formula, symmetry, case, functional, remark, result, expt.
Na8MnAs4, Fd-3m, -, DFT-PBE, -, heat of formation -0.39 eV per atom, -
WTe2, -, "sheet, +1.6% uniaxial strain in its plane, at right angles to a shortest lattice vector", DFT-PBEsol, -, average distance from each atom to its closest neighbor 2.709 angstrom; out-of-plane distance between the outermost atoms 3.602 angstrom; smallest first-neighbour distance of tungsten 2.709 angstrom; maximum distance from W to its first-shell neighbors 2.719 angstrom; in-plane transverse strain -0.222 %, -
zinc-blende InSb, F-43m, +2% biaxial strain in the (001) plane, DFT-PBEsol, -, energy difference ΔE with respect to the unstrained lattice 4.609 meV per atom; mean in-plane stress σ_∥ (positive = tensile) 1.072 GPa, -
YRbS2, No. 166, -, DFT-r2SCAN, -, calculated bandgap energy 2.74 eV, "YRbS2 (R-3m): band gap = 4.04 eV (doped, band edge in photoluminescence excitation)"
Pt3ZrSe8, No. 12, "uniaxially strained by +3% along [001], zero transverse strain", PBE+D3(BJ), -, average distance from each atom to its closest neighbor 2.560 angstrom; smallest first-neighbour distance of platinum 2.518 angstrom; maximum distance from Pt to its first-shell neighbors 2.600 angstrom, -
Li2GeWO6, No. 83, in the unit cell of Li2PbWO6, DFT-HSE06, -, calculated smallest direct gap 2.667 eV, -
TaHfSi4, No. 22, shear strain of +1.2% between the [100] and [010] directions, PET-OMat-S (machine-learned potential), -, energy difference ΔE with respect to the unstrained lattice 0.714 meV per atom; shearing stress 1.230 GPa, -
rock-salt PbTe, Fm-3m, -, SevenNet-l3i5 (machine-learned potential), -, average volume per atom 35.4 Å³/atom, "volume = 33.36 Å³/atom (120 K, diffraction)"
Ti2Y2O3S3, No. 115, -, DFT (LDA), doubtful, total magnetic moment per atom 0.00 Bohr magnetons per atom, -
Ni2CoPtSi4, No. 6, "ε_[010] = -0.8%, uniaxial", PET-OMAD-S (machine-learned potential), -, energy difference ΔE with respect to the unstrained lattice 0.180 meV per atom; applied uniaxial stress (σ > 0 for tension) -0.557 GPa, -
Na4RuPtSb4, C2/m, -, BLYP, -, calculated bandgap energy 0.00 eV, -
ordered Si0.125Ge0.875, No. 215, +2% (110) biaxial strain, GFN1-xTB (tight binding), -, energy difference ΔE with respect to the unstrained lattice 7.467 meV per atom; mean in-plane stress σ_∥ (positive = tensile) 2.408 GPa, -
h-BN, No. 194, -2% (0001) biaxial strain, GW (G0W0@PBE), -, calculated smallest direct gap 5.323 eV, "BN (hexagonal (h-BN), P63/mmc): smallest direct gap = 6.4 eV (film, 300 K, photocurrent spectroscopy)"
Ga3PAsSb, No. 156, -, DFT (LDA), -, lowest optical-branch frequency at the BZ center (negative for an imaginary mode) 44.78 cm⁻¹, -
Zr2LaNaO6, No. 123, pressure: 6 GPa, DFT (LDA), -, average volume per atom 13.0 Å³/atom, -
CaCsI2Br, No. 47, "+2% (001) biaxial strain, out-of-plane dimension fixed", RPBE, -, calculated smallest direct gap 3.702 eV, -
CoAu2CuSn4, P2/m, -, DFT-r2SCAN, -, average volume per atom 19.9 Å³/atom, -
VPtSe4, P2/m, -, DFT (LDA), -, density of states within about 0.2 eV of the Fermi energy 0.519 states/eV per atom; spin polarization around the Fermi energy 62.05 %; maximum local spin moment 1.175 μ_B, -
AlAuZnO4, No. 160, -, SevenNet-l3i5 (machine-learned potential), -, average volume per atom 11.7 Å³/atom, -
S, No. 154, "+1.5% (0001) biaxial strain, out-of-plane dimension fixed", rev-vdW-DF2, -, directional harmonic mean hole mass ⟨1/m_h*⟩⁻¹ 1.591 mₑ; energy difference ΔE with respect to the unstrained lattice 0.574 meV per atom; mean in-plane stress σ_∥ (positive = tensile) 0.350 GPa, -
NbAs, No. 225, -, SevenNet-l3i5 (machine-learned potential), -, average volume per atom 18.2 Å³/atom, NbAs (I41md): volume = 17.39 Å³/atom (diffraction)
TaGeC2, No. 156, "P3m1-ordered, unlike-pair fraction 38%", MACE-MPA-0 (machine-learned potential), -, bulk modulus K 171 GPa, -
Si4C3Ge, No. 6, -1% (001) biaxial strain, DFT-PBEsol, -, calculated bandgap energy 0.00 eV, -
Hf3NbO8, I-42m, -1.5% uniaxial strain along [001], DFT-r2SCAN, "doubtful: the average over energy may be far from the value at the Fermi level itself, and can even change the other way", density of states within about 0.4 eV of the Fermi energy 0.333 states/eV per atom, -